DFT results

Formula; Symmetry; Case; Method; Remark; Result; experimental value
wurtzite MgTe; P63mc, No. 186; -; DFT-PBEsol; doubtful; "mean lattice thermal conductivity at 300 K 8.550 W/(m K); lattice thermal conductivity across the c axis at 300 K 7.991 W/(m K); lattice thermal conductivity along the c axis at 300 K 9.668 W/(m K); mean lattice thermal conductivity at 300 K with a single isotope of each element 8.793 W/(m K)"; -
cubic ZnS; -; -0.5% uniaxial strain along [111]; DFT-PBEsol; -; "mean lattice thermal conductivity at 300 K 41.22 W/(m K); lattice thermal conductivity across the c axis at 300 K 41.68 W/(m K); lattice thermal conductivity along the c axis at 300 K 40.31 W/(m K); mean lattice thermal conductivity at 300 K with a single isotope of each element 47.76 W/(m K)"; "unstrained ZnS (F-43m): thermal conductivity 27 W/(m K) (300 K), thermal conductivity 27 W/(m K) (m-ZnS grade); unstrained ZnS (cubic, F-43m): thermal conductivity 0.27 W/(cm K) (300 K)"
tetragonal ZnCa2N2; I4/mmm, No. 139; -; PET-MAD-S 1.6 (machine-learned potential); -; "mean lattice thermal conductivity at 300 K 10.01 W/(m K); lattice thermal conductivity across the c axis at 300 K 10.02 W/(m K); lattice thermal conductivity along the c axis at 300 K 9.995 W/(m K); mean lattice thermal conductivity at 300 K with a single isotope of each element 10.51 W/(m K)"; -
LiBSiO4; I-4; at 10 GPa; PET-OMat-S (machine-learned potential); -; "mean lattice thermal conductivity at 300 K 34.92 W/(m K); lattice thermal conductivity across the c axis at 300 K 34.98 W/(m K); lattice thermal conductivity along the c axis at 300 K 34.81 W/(m K); mean lattice thermal conductivity at 300 K with a single isotope of each element 35.71 W/(m K)"; -
wurtzite MgO; P63mc; -; PET-MAD-S 1.6 (machine-learned potential); -; "mean lattice thermal conductivity at 300 K 93.90 W/(m K); lattice thermal conductivity across the c axis at 300 K 83.59 W/(m K); lattice thermal conductivity along the c axis at 300 K 114.5 W/(m K); mean lattice thermal conductivity at 300 K with a single isotope of each element 103.9 W/(m K)"; MgO (Fm-3m): thermal conductivity 37.7 W/(m K) (298 K), thermal conductivity 34.3 W/(m K) (ceramic, 293 K, 3-7% porosity), thermal conductivity 40 W/(m K) (ceramic, 293 K, dense)
trigonal ZnBeSeTe; P3m1, No. 156; +0.75% biaxial strain in the (0001) plane; PET-MAD-S 1.6 (machine-learned potential); -; "mean lattice thermal conductivity at 300 K 19.01 W/(m K); lattice thermal conductivity across the c axis at 300 K 20.18 W/(m K); lattice thermal conductivity along the c axis at 300 K 16.67 W/(m K); mean lattice thermal conductivity at 300 K with a single isotope of each element 20.48 W/(m K)"; -
α-CaF2; -; -; PET-OMat-S (machine-learned potential); -; "mean lattice thermal conductivity at 300 K 6.915 W/(m K); mean lattice thermal conductivity at 300 K with a single isotope of each element 6.940 W/(m K)"; thermal conductivity 9.71 W/(m K) (fluorite)
cubic BN; -; at 16 GPa; PET-MAD-S 1.6 (machine-learned potential); -; "mean lattice thermal conductivity at 300 K 1042 W/(m K); mean lattice thermal conductivity at 300 K with a single isotope of each element 2008 W/(m K)"; BN (cubic, F-43m) at ambient pressure: thermal conductivity 760 W/(m K) (300 K)
tetragonal BAl2As3; I-4m2, No. 119; -; PET-OMAD-S+D3(BJ) (machine-learned potential); -; "mean lattice thermal conductivity at 300 K 39.90 W/(m K); lattice thermal conductivity across the c axis at 300 K 46.76 W/(m K); mean lattice thermal conductivity at 300 K with a single isotope of each element 40.32 W/(m K)"; -
B3 ZnO; -; -; PET-OMat-S+D3(BJ) (machine-learned potential); -; "mean lattice thermal conductivity at 300 K 54.15 W/(m K); mean lattice thermal conductivity at 300 K with a single isotope of each element 60.51 W/(m K)"; ZnO (wurtzite, P63mc): thermal conductivity 0.54 W/(cm K) (300 K)
cubic BaF2; Fm-3m, No. 225; -2% biaxial strain in the (111) plane; PET-OMat-S (machine-learned potential); -; "mean lattice thermal conductivity at 300 K 6.348 W/(m K); lattice thermal conductivity across the c axis at 300 K 6.599 W/(m K); lattice thermal conductivity along the c axis at 300 K 5.844 W/(m K); mean lattice thermal conductivity at 300 K with a single isotope of each element 6.363 W/(m K)"; "unstrained BaF2 (Fm-3m): thermal conductivity 11.3 W/(m K) (single crystal, 303 K); unstrained BaF2 (cubic, Fm-3m): thermal conductivity 11.7 W/(m K) (286 K); unstrained BaF2 (fluorite, Fm-3m): thermal conductivity 0.11 W/(cm K) (single crystal, 323 K)"
Ge2Si; I41/amd; -; PET-OMAD-S (machine-learned potential); -; "mean lattice thermal conductivity at 300 K 46.96 W/(m K); lattice thermal conductivity across the c axis at 300 K 52.79 W/(m K); lattice thermal conductivity along the c axis at 300 K 35.29 W/(m K); mean lattice thermal conductivity at 300 K with a single isotope of each element 55.44 W/(m K)"; -
2H-InCuO2; P63/mmc, No. 194; -; PET-OMat-S (machine-learned potential); -; "mean lattice thermal conductivity at 300 K 16.76 W/(m K); lattice thermal conductivity across the c axis at 300 K 12.81 W/(m K); lattice thermal conductivity along the c axis at 300 K 24.67 W/(m K); mean lattice thermal conductivity at 300 K with a single isotope of each element 17.04 W/(m K)"; -
galena (PbS); -; started as rocksalt; DFT-PBEsol; -; "mean lattice thermal conductivity at 300 K 2.037 W/(m K); mean lattice thermal conductivity at 300 K with a single isotope of each element 2.039 W/(m K)"; thermal conductivity 0.024 W/(cm K) (300 K)
tetragonal Al2GaInN4; I-42m, No. 121; -; PET-OMAD-S+D3(BJ) (machine-learned potential); -; "mean lattice thermal conductivity at 300 K 74.80 W/(m K); lattice thermal conductivity across the c axis at 300 K 85.42 W/(m K); lattice thermal conductivity along the c axis at 300 K 53.58 W/(m K); mean lattice thermal conductivity at 300 K with a single isotope of each element 76.19 W/(m K)"; -
rhombohedral ordered Ga0.5Al0.5P; R3m, No. 160; -; PET-MAD-S 1.6 (machine-learned potential); -; "mean lattice thermal conductivity at 300 K 52.23 W/(m K); lattice thermal conductivity across the c axis at 300 K 56.86 W/(m K); lattice thermal conductivity along the c axis at 300 K 42.97 W/(m K); mean lattice thermal conductivity at 300 K with a single isotope of each element 53.49 W/(m K)"; -
tetragonal TiPbO3; -; at 8 GPa; PET-MAD-S 1.6 (machine-learned potential); -; "mean lattice thermal conductivity at 300 K 4.775 W/(m K); lattice thermal conductivity across the c axis at 300 K 5.402 W/(m K); lattice thermal conductivity along the c axis at 300 K 3.520 W/(m K); mean lattice thermal conductivity at 300 K with a single isotope of each element 4.790 W/(m K)"; TiPbO3 (P4mm) at ambient pressure: thermal conductivity 2 W/(m K) (single crystal)
trigonal Mg2CaSb2; P-3m1, No. 164; -1% biaxial strain in the (0001) plane; PET-OMat-S (machine-learned potential); -; "mean lattice thermal conductivity at 300 K 4.544 W/(m K); lattice thermal conductivity across the c axis at 300 K 4.542 W/(m K); lattice thermal conductivity along the c axis at 300 K 4.549 W/(m K); mean lattice thermal conductivity at 300 K with a single isotope of each element 4.590 W/(m K)"; unstrained Mg2CaSb2 (P-3m1): thermal conductivity 4.55 W/(m K) (polycrystal, 295 K, laser flash)
zincblende CdS; -; -; PET-MAD-S 1.6 (machine-learned potential); -; "mean lattice thermal conductivity at 300 K 15.25 W/(m K); mean lattice thermal conductivity at 300 K with a single isotope of each element 16.08 W/(m K)"; CdS (P63mc): thermal conductivity 20 W/(m K) (300 K, approximate)
trigonal ordered AlP0.5Sb0.5; P3m1, No. 156; -; DFT-PBEsol; doubtful; "mean lattice thermal conductivity at 300 K 25.03 W/(m K); lattice thermal conductivity along the c axis at 300 K 16.39 W/(m K); mean lattice thermal conductivity at 300 K with a single isotope of each element 25.34 W/(m K)"; -
rock-salt SrTe; Fm-3m; -; DFT-PBEsol; -; "mean lattice thermal conductivity at 300 K 9.377 W/(m K); mean lattice thermal conductivity at 300 K with a single isotope of each element 9.681 W/(m K)"; -
MgZn2O3; I4/mmm; -2.25% uniaxial strain along [001]; PET-OMat-S (machine-learned potential); -; "mean lattice thermal conductivity at 300 K 8.438 W/(m K); lattice thermal conductivity across the c axis at 300 K 8.595 W/(m K); mean lattice thermal conductivity at 300 K with a single isotope of each element 8.516 W/(m K)"; -
Li2O; Fm-3m; -1% biaxial strain in the (001) plane; DFT-PBEsol; doubtful; "mean lattice thermal conductivity at 300 K 22.29 W/(m K); lattice thermal conductivity across the c axis at 300 K 22.08 W/(m K); mean lattice thermal conductivity at 300 K with a single isotope of each element 23.07 W/(m K)"; -
cubic Li2NaSb; Fm-3m, No. 225; at 2.5 GPa; PET-MAD-S 1.6+D3(BJ) (machine-learned potential); -; "mean lattice thermal conductivity at 300 K 8.754 W/(m K); mean lattice thermal conductivity at 300 K with a single isotope of each element 9.419 W/(m K)"; -